At the Boltzmann equation in r2SCAN+rVV10 level, CdInSbTe (R3m) shows a relative coherence contribution to the lattice thermal conductivity at room temperature (BTE, r2SCAN) of 1.05 %, an anisotropy factor κ_lat(max)/κ_lat(min) at room temperature from the BTE with the r2SCAN meta-GGA of 1.05, a lowest principal lattice thermal conductivity at room temperature from the phonon Boltzmann equation with r2SCAN force constants of 5.23 W m-1 K-1, a mean fractional phonon linewidth at room temperature from r²SCAN Boltzmann transport calculations of 1.88 % and a direction-averaged lattice contribution to the thermal conductivity at room temperature from Boltzmann transport theory at the r2SCAN level of 5.39 W m-1 K-1.
According to Boltzmann equation in r2SCAN, beta-NaFeO2-type LiGaSe₂ has a relative coherence contribution to the lattice thermal conductivity at room temperature (BTE, r2SCAN) of 1.32 %, an anisotropy factor κ_lat(max)/κ_lat(min) at room temperature from the BTE with the r2SCAN meta-GGA of 1.20, a κ_lat along the lowest-conductivity axis (T = 300 K, r²SCAN) of 7.10 W m-1 K-1, a mean fractional phonon linewidth at room temperature from r²SCAN Boltzmann transport calculations of 1.06 % and a direction-averaged lattice contribution to the thermal conductivity at room temperature from Boltzmann transport theory at the r2SCAN level of 7.68 W m-1 K-1.
At the Boltzmann equation in r2SCAN level, Hg2ZnS3 (Cmc21) shows a relative coherence contribution to the lattice thermal conductivity at room temperature (BTE, r2SCAN) of 15.02 %, an anisotropy factor κ_lat(max)/κ_lat(min) at room temperature from the BTE with the r2SCAN meta-GGA of 1.50, a lowest principal lattice thermal conductivity at room temperature from the phonon Boltzmann equation with r2SCAN force constants of 0.66 W m-1 K-1, a mean fractional phonon linewidth at room temperature from r²SCAN Boltzmann transport calculations of 4.75 % and a directionally averaged lattice contribution to the thermal conductivity at room temperature (DFT, r2SCAN) of 0.783 W m-1 K-1.
At the Boltzmann equation in r2SCAN level, MgCuAs (Pnma) shows a relative coherence contribution to the lattice thermal conductivity at room temperature (BTE, r2SCAN) of 27.00 %, a lattice thermal conductivity anisotropy κ_max/κ_min at room temperature (r2SCAN) of 1.13, a κ_lat along the lowest-conductivity axis (T = 300 K, r²SCAN) of 1.11 W m-1 K-1, a mean phonon Γ/ω (r2SCAN, 300 K) of 5.7 % and a direction-averaged lattice contribution to the thermal conductivity at room temperature from Boltzmann transport theory at the r2SCAN level of 1.18 W m-1 K-1.
According to Boltzmann equation in r2SCAN, KGe₃As₃ (Pnma) has a relative coherence contribution to the lattice thermal conductivity at room temperature (BTE, r2SCAN) of 4.37 %, a lattice thermal conductivity anisotropy κ_max/κ_min at room temperature (r2SCAN) of 10.46, a κ_lat along the lowest-conductivity axis (T = 300 K, r²SCAN) of 0.49 W m-1 K-1, a mean phonon Γ/ω (r2SCAN, 300 K) of 1.5 % and a direction-averaged lattice contribution to the thermal conductivity at room temperature from Boltzmann transport theory at the r2SCAN level of 2.15 W m-1 K-1.
At the Boltzmann equation in r2SCAN+rVV10 level, ErAgTe₂ (P-42₁m) shows a relative coherence contribution to the lattice thermal conductivity at room temperature (BTE, r2SCAN) of 12.25 %, an anisotropy factor κ_lat(max)/κ_lat(min) at room temperature from the BTE with the r2SCAN meta-GGA of 1.05, a lowest principal lattice thermal conductivity at room temperature from the phonon Boltzmann equation with r2SCAN force constants of 1.20 W m-1 K-1, a mean fractional phonon linewidth at room temperature from r²SCAN Boltzmann transport calculations of 4.81 % and an average κ_lat (r2SCAN+vdW, 300 K) of 1.24 W m-1 K-1.
At the Boltzmann equation in r2SCAN level, α-Y₂TiO₅ shows a relative coherence contribution to the lattice thermal conductivity at room temperature (BTE, r2SCAN) of 7.27 %, an anisotropy factor κ_lat(max)/κ_lat(min) at room temperature from the BTE with the r2SCAN meta-GGA of 1.69, a lowest principal lattice thermal conductivity at room temperature from the phonon Boltzmann equation with r2SCAN force constants of 6.30 W m-1 K-1, a mean fractional phonon linewidth at room temperature from r²SCAN Boltzmann transport calculations of 1.97 % and a directionally averaged lattice contribution to the thermal conductivity at room temperature (DFT, r2SCAN) of 7.9 W m-1 K-1.
At the Boltzmann equation in r2SCAN level, BaZn₂O₃ (Immm) shows a relative coherence contribution to the lattice thermal conductivity at room temperature (BTE, r2SCAN) of 9.90 %, an anisotropy factor κ_lat(max)/κ_lat(min) at room temperature from the BTE with the r2SCAN meta-GGA of 1.10, a lowest principal lattice thermal conductivity at room temperature from the phonon Boltzmann equation with r2SCAN force constants of 3.90 W m-1 K-1, a mean fractional phonon linewidth at room temperature from r²SCAN Boltzmann transport calculations of 4.78 % and a directionally averaged lattice contribution to the thermal conductivity at room temperature (DFT, r2SCAN) of 4.07 W m-1 K-1.
At the Boltzmann equation in r2SCAN level, BiSc(PO₄)₂ (I-4m2) shows a relative coherence contribution to the lattice thermal conductivity at room temperature (BTE, r2SCAN) of 10.85 %, an anisotropy factor κ_lat(max)/κ_lat(min) at room temperature from the BTE with the r2SCAN meta-GGA of 1.42, a lowest principal lattice thermal conductivity at room temperature from the phonon Boltzmann equation with r2SCAN force constants of 3.10 W m-1 K-1, a mean fractional phonon linewidth at room temperature from r²SCAN Boltzmann transport calculations of 2.87 %, a direction-averaged lattice contribution to the thermal conductivity at room temperature from Boltzmann transport theory at the r2SCAN level of 3.54 W m-1 K-1 and an average lattice thermal conductivity at room temperature for a grain size of 20 nm (r2SCAN) of 2.17 W m-1 K-1.
According to Boltzmann equation in r2SCAN, half-Heusler TiPtSn (F-43m) has a relative coherence contribution to the lattice thermal conductivity at room temperature (BTE, r2SCAN) of 0.44 %, an anisotropy factor κ_lat(max)/κ_lat(min) at room temperature from the BTE with the r2SCAN meta-GGA of 1.00, a lowest principal lattice thermal conductivity at room temperature from the phonon Boltzmann equation with r2SCAN force constants of 18.56 W m-1 K-1, a mean fractional phonon linewidth at room temperature from r²SCAN Boltzmann transport calculations of 0.55 %, a direction-averaged lattice contribution to the thermal conductivity at room temperature from Boltzmann transport theory at the r2SCAN level of 18.56 W m-1 K-1 and an average lattice thermal conductivity at room temperature for a grain size of 20 nm (r2SCAN) of 3.88 W m-1 K-1.
According to Boltzmann equation in r2SCAN, wurtzite ZnTe has a relative coherence contribution to the lattice thermal conductivity at room temperature (BTE, r2SCAN) of 0.00 %, an anisotropy factor κ_lat(max)/κ_lat(min) at room temperature from the BTE with the r2SCAN meta-GGA of 1.03, a lowest principal lattice thermal conductivity at room temperature from the phonon Boltzmann equation with r2SCAN force constants of 15.67 W m-1 K-1, a mean fractional phonon linewidth at room temperature from r²SCAN Boltzmann transport calculations of 1.00 % and a directionally averaged lattice contribution to the thermal conductivity at room temperature (DFT, r2SCAN) of 15.85 W m-1 K-1. In experiments on ZnTe (F-43m), the thermal conductivity is 0.18 W/(cm K) (300 K, lattice part).
According to Boltzmann equation in r2SCAN, aeschynite-type CaTa₂O₆ has a relative coherence contribution to the lattice thermal conductivity at room temperature (BTE, r2SCAN) of 8.68 %, an anisotropy factor κ_lat(max)/κ_lat(min) at room temperature from the BTE with the r2SCAN meta-GGA of 2.66, a lowest principal lattice thermal conductivity at room temperature from the phonon Boltzmann equation with r2SCAN force constants of 3.69 W m-1 K-1, a mean fractional phonon linewidth at room temperature from r²SCAN Boltzmann transport calculations of 2.01 % and a directionally averaged lattice contribution to the thermal conductivity at room temperature (DFT, r2SCAN) of 5.92 W m-1 K-1.
According to Boltzmann equation in r2SCAN, chalcopyrite AgGaSe₂ (I-42d) has a relative coherence contribution to the lattice thermal conductivity at room temperature (BTE, r2SCAN) of 15.11 %, an anisotropy factor κ_lat(max)/κ_lat(min) at room temperature from the BTE with the r2SCAN meta-GGA of 1.15, a lowest principal lattice thermal conductivity at room temperature from the phonon Boltzmann equation with r2SCAN force constants of 0.74 W m-1 K-1, a mean fractional phonon linewidth at room temperature from r²SCAN Boltzmann transport calculations of 5.08 % and a directionally averaged lattice contribution to the thermal conductivity at room temperature (DFT, r2SCAN) of 0.815 W m-1 K-1. Measurements on it find a thermal conductivity of 1 W/(m K) (295 K).
At the Boltzmann equation in r2SCAN+rVV10 level, CdAs₂ (I4₁22) shows a relative coherence contribution to the lattice thermal conductivity at room temperature (BTE, r2SCAN) of 3.00 %, a ratio of the largest to the smallest principal lattice thermal conductivity at room temperature in r2SCAN with van der Waals interactions of 2.03, a lattice thermal conductivity along the least conductive direction at room temperature (dispersion-corrected r2SCAN) of 2.72 W m-1 K-1, a mean relative phonon linewidth at room temperature (dispersion-corrected r2SCAN) of 1.8 % and a direction-averaged lattice contribution to the thermal conductivity at room temperature from Boltzmann transport theory at the r2SCAN level of 3.65 W m-1 K-1.
At the Boltzmann equation in r2SCAN+rVV10 level, NdTmTe3 (Pnma) shows a relative coherence contribution to the lattice thermal conductivity at room temperature (BTE, r2SCAN) of 16.41 %, an anisotropy factor κ_lat(max)/κ_lat(min) at room temperature from the BTE with the r2SCAN meta-GGA of 1.34, a lowest principal lattice thermal conductivity at room temperature from the phonon Boltzmann equation with r2SCAN force constants of 1.00 W m-1 K-1, a mean fractional phonon linewidth at room temperature from r²SCAN Boltzmann transport calculations of 2.10 % and an average κ_lat (r2SCAN+vdW, 300 K) of 1.13 W m-1 K-1.
According to Boltzmann equation in r2SCAN, clinoenstatite-type MgGeO₃ has a relative coherence contribution to the lattice thermal conductivity at room temperature (BTE, r2SCAN) of 3.92 %, an anisotropy factor κ_lat(max)/κ_lat(min) at room temperature from the BTE with the r2SCAN meta-GGA of 1.83, a lowest principal lattice thermal conductivity at room temperature from the phonon Boltzmann equation with r2SCAN force constants of 9.86 W m-1 K-1, a mean fractional phonon linewidth at room temperature from r²SCAN Boltzmann transport calculations of 1.12 % and a directionally averaged lattice contribution to the thermal conductivity at room temperature (DFT, r2SCAN) of 12.72 W m-1 K-1.
At the Boltzmann equation in r2SCAN+rVV10 level, ullmannite-type BiIrS shows a relative coherence contribution to the lattice thermal conductivity at room temperature (BTE, r2SCAN) of 0.26 %, an anisotropy factor κ_lat(max)/κ_lat(min) at room temperature from the BTE with the r2SCAN meta-GGA of 1.00, a lowest principal lattice thermal conductivity at room temperature from the phonon Boltzmann equation with r2SCAN force constants of 18.72 W m-1 K-1, a mean fractional phonon linewidth at room temperature from r²SCAN Boltzmann transport calculations of 0.25 % and a direction-averaged lattice contribution to the thermal conductivity at room temperature from Boltzmann transport theory at the r2SCAN level of 18.72 W m-1 K-1.
At the Boltzmann equation in r2SCAN level, Y₂AgTe (Cmcm) shows a relative coherence contribution to the lattice thermal conductivity at room temperature (BTE, r2SCAN) of 5.82 % and a mean fractional phonon linewidth at room temperature from r²SCAN Boltzmann transport calculations of 1.66 %.
At the Boltzmann equation in r2SCAN+rVV10 level, ordered Cd₀.₂Zn₀.₈Te (I-4m2) shows a relative coherence contribution to the lattice thermal conductivity at room temperature (BTE, r2SCAN) of 1.83 %, a ratio of the largest to the smallest principal lattice thermal conductivity at room temperature in r2SCAN with van der Waals interactions of 1.6, a lattice thermal conductivity along the least conductive direction at room temperature (dispersion-corrected r2SCAN) of 4.61 W m-1 K-1, a mean relative phonon linewidth at room temperature (dispersion-corrected r2SCAN) of 1.3 % and a direction-averaged lattice contribution to the thermal conductivity at room temperature from Boltzmann transport theory at the r2SCAN level of 6.46 W m-1 K-1.
According to Boltzmann equation in r2SCAN, Na₂Y₂O(BO₃)₂ (P2₁/c) has a relative coherence contribution to the lattice thermal conductivity at room temperature (BTE, r2SCAN) of 43.11 %, a lowest principal lattice thermal conductivity at room temperature from the phonon Boltzmann equation with r2SCAN force constants of 1.21 W m-1 K-1 and a mean fractional phonon linewidth at room temperature from r²SCAN Boltzmann transport calculations of 3.80 %.
According to Boltzmann equation in r2SCAN, wurtzite-derived Mg2SbN3 (Cmc21) has a relative coherence contribution to the lattice thermal conductivity at room temperature (BTE, r2SCAN) of 0.36 %, an anisotropy factor κ_lat(max)/κ_lat(min) at room temperature from the BTE with the r2SCAN meta-GGA of 1.25, a lowest principal lattice thermal conductivity at room temperature from the phonon Boltzmann equation with r2SCAN force constants of 38.24 W m-1 K-1, a mean fractional phonon linewidth at room temperature from r²SCAN Boltzmann transport calculations of 0.48 % and a directionally averaged lattice contribution to the thermal conductivity at room temperature (DFT, r2SCAN) of 41.69 W m-1 K-1.
According to Boltzmann equation in r2SCAN, Bi₂Al₄O₉ (Pbam) has a relative coherence contribution to the lattice thermal conductivity at room temperature (BTE, r2SCAN) of 5.60 %, an anisotropy factor κ_lat(max)/κ_lat(min) at room temperature from the BTE with the r2SCAN meta-GGA of 1.20, a lowest principal lattice thermal conductivity at room temperature from the phonon Boltzmann equation with r2SCAN force constants of 7.89 W m-1 K-1, a mean fractional phonon linewidth at room temperature from r²SCAN Boltzmann transport calculations of 1.24 % and a directionally averaged lattice contribution to the thermal conductivity at room temperature (DFT, r2SCAN) of 8.9 W m-1 K-1.
At the Boltzmann equation in r2SCAN level, SrAl₂As₂O₇ (R32) shows a relative coherence contribution to the lattice thermal conductivity at room temperature (BTE, r2SCAN) of 5.00 %, an anisotropy factor κ_lat(max)/κ_lat(min) at room temperature from the BTE with the r2SCAN meta-GGA of 1.42, a lowest principal lattice thermal conductivity at room temperature from the phonon Boltzmann equation with r2SCAN force constants of 3.43 W m-1 K-1, a mean phonon Γ/ω (r2SCAN, 300 K) of 1.8 % and a direction-averaged lattice contribution to the thermal conductivity at room temperature from Boltzmann transport theory at the r2SCAN level of 4.38 W m-1 K-1.
At the Boltzmann equation in r2SCAN level, Ag2GaAlS4 (I-4) shows a relative coherence contribution to the lattice thermal conductivity at room temperature (BTE, r2SCAN) of 13.00 %, a lattice thermal conductivity anisotropy κ_max/κ_min at room temperature (r2SCAN) of 1.25, a κ_lat along the lowest-conductivity axis (T = 300 K, r²SCAN) of 0.83 W m-1 K-1, a mean phonon Γ/ω (r2SCAN, 300 K) of 3.8 % and a direction-averaged lattice contribution to the thermal conductivity at room temperature from Boltzmann transport theory at the r2SCAN level of 0.97 W m-1 K-1.
At the Boltzmann equation in r2SCAN level, KTa₃O₈ (P2₁/c) shows a relative coherence contribution to the lattice thermal conductivity at room temperature (BTE, r2SCAN) of 27.21 %, an anisotropy factor κ_lat(max)/κ_lat(min) at room temperature from the BTE with the r2SCAN meta-GGA of 2.39, a lowest principal lattice thermal conductivity at room temperature from the phonon Boltzmann equation with r2SCAN force constants of 1.34 W m-1 K-1, a mean fractional phonon linewidth at room temperature from r²SCAN Boltzmann transport calculations of 2.44 % and a directionally averaged lattice contribution to the thermal conductivity at room temperature (DFT, r2SCAN) of 2.06 W m-1 K-1.
At the Boltzmann equation in r2SCAN level, AuTa₃O₈ (Ibam) shows a relative coherence contribution to the lattice thermal conductivity at room temperature (BTE, r2SCAN) of 40.45 %, a lattice thermal conductivity anisotropy κ_max/κ_min at room temperature (r2SCAN) of 1.46, a κ_lat along the lowest-conductivity axis (T = 300 K, r²SCAN) of 1.83 W m-1 K-1, a mean phonon Γ/ω (r2SCAN, 300 K) of 5.4 % and a direction-averaged lattice contribution to the thermal conductivity at room temperature from Boltzmann transport theory at the r2SCAN level of 2.24 W m-1 K-1.
According to Boltzmann equation in r2SCAN, Sr2SnO4 (P42/ncm) has a relative coherence contribution to the lattice thermal conductivity at room temperature (BTE, r2SCAN) of 23.53 %, an anisotropy factor κ_lat(max)/κ_lat(min) at room temperature from the BTE with the r2SCAN meta-GGA of 1.63, a κ_lat along the lowest-conductivity axis (T = 300 K, r²SCAN) of 1.68 W m-1 K-1, a mean fractional phonon linewidth at room temperature from r²SCAN Boltzmann transport calculations of 4.36 % and a direction-averaged lattice contribution to the thermal conductivity at room temperature from Boltzmann transport theory at the r2SCAN level of 2.39 W m-1 K-1.
At the Boltzmann equation in r2SCAN level, AgMg2AlTe4 (I-42m) shows a relative coherence contribution to the lattice thermal conductivity at room temperature (BTE, r2SCAN) of 2.42 %, an anisotropy factor κ_lat(max)/κ_lat(min) at room temperature from the BTE with the r2SCAN meta-GGA of 1.01, a lowest principal lattice thermal conductivity at room temperature from the phonon Boltzmann equation with r2SCAN force constants of 2.93 W m-1 K-1, a mean fractional phonon linewidth at room temperature from r²SCAN Boltzmann transport calculations of 1.52 %, a direction-averaged lattice contribution to the thermal conductivity at room temperature from Boltzmann transport theory at the r2SCAN level of 2.94 W m-1 K-1 and an average lattice thermal conductivity at room temperature for a grain size of 20 nm (r2SCAN) of 0.863 W m-1 K-1.
At the Boltzmann equation in r2SCAN level, CsPt₂S₃ (R-3m) shows a relative coherence contribution to the lattice thermal conductivity at room temperature (BTE, r2SCAN) of 4.65 %, an anisotropy factor κ_lat(max)/κ_lat(min) at room temperature from the BTE with the r2SCAN meta-GGA of 7.47, a lowest principal lattice thermal conductivity at room temperature from the phonon Boltzmann equation with r2SCAN force constants of 0.50 W m-1 K-1, a mean fractional phonon linewidth at room temperature from r²SCAN Boltzmann transport calculations of 1.22 % and a directionally averaged lattice contribution to the thermal conductivity at room temperature (DFT, r2SCAN) of 2.66 W m-1 K-1.
According to Boltzmann equation in r2SCAN, ScIn₃S₆ (R3) has a relative coherence contribution to the lattice thermal conductivity at room temperature (BTE, r2SCAN) of 8.78 %, an anisotropy factor κ_lat(max)/κ_lat(min) at room temperature from the BTE with the r2SCAN meta-GGA of 1.19, a lowest principal lattice thermal conductivity at room temperature from the phonon Boltzmann equation with r2SCAN force constants of 2.61 W m-1 K-1, a mean fractional phonon linewidth at room temperature from r²SCAN Boltzmann transport calculations of 3.01 % and a direction-averaged lattice contribution to the thermal conductivity at room temperature from Boltzmann transport theory at the r2SCAN level of 2.77 W m-1 K-1.
At the Boltzmann equation in r2SCAN level, BaBe₂N₂ (I4/mcm) shows a relative coherence contribution to the lattice thermal conductivity at room temperature (BTE, r2SCAN) of 1.89 %, a lattice thermal conductivity anisotropy κ_max/κ_min at room temperature (r2SCAN) of 3.15, a κ_lat along the lowest-conductivity axis (T = 300 K, r²SCAN) of 5.43 W m-1 K-1, a mean phonon Γ/ω (r2SCAN, 300 K) of 1.6 % and a direction-averaged lattice contribution to the thermal conductivity at room temperature from Boltzmann transport theory at the r2SCAN level of 13.22 W m-1 K-1.
According to Boltzmann equation in r2SCAN, Li₇SbO₆ (R3) has a relative coherence contribution to the lattice thermal conductivity at room temperature (BTE, r2SCAN) of 14.88 %, an anisotropy factor κ_lat(max)/κ_lat(min) at room temperature from the BTE with the r2SCAN meta-GGA of 1.37, a lowest principal lattice thermal conductivity at room temperature from the phonon Boltzmann equation with r2SCAN force constants of 4.37 W m-1 K-1, a mean fractional phonon linewidth at room temperature from r²SCAN Boltzmann transport calculations of 3.57 % and a directionally averaged lattice contribution to the thermal conductivity at room temperature (DFT, r2SCAN) of 4.92 W m-1 K-1.